compound & space group & case & expt. & functional & mean atomic volume [Å^3/atom] \\
\hline
spinel CdAl2S4 & Fd-3m & - & CdAl2S4 (I-4): volume = 22.82 Å³/atom (diffraction) & DFT (LDA) & 19 \\
tetragonal PtNi$_3$Si$_4$ & P4mm, #99 & - & - & PET-OMat-S (machine-learned potential) & 12 \\
rock-salt RbI & - & under 4.5 GPa pressure & RbI (Fm-3m) at ambient pressure: volume = 49.21 Å³/atom (diffraction) & DFT (r2SCAN) & 40 \\
PtIr2NiSi4 & Pm & - & - & DFT (PBE) & 14 \\